Computed values

[PBEsol] brizziite (NaSbO3), +0.5% biaxial strain in the (0001) plane: lowest zone-centre optic mode frequency (negative when imaginary) = 150.3 cm⁻¹, ε∞ (isotropic average) = 3.328, long-wavelength index of refraction (isotropic average) = 1.824, linear birefringence (e-ray index minus o-ray index) = -0.233 [expt.: unstrained NaSbO3 (R-3): refractive index 1.75 (powder, commercial grade, about 95% pure), size of the birefringence 0.21 (at 589 nm, optically negative, rotary compensator)]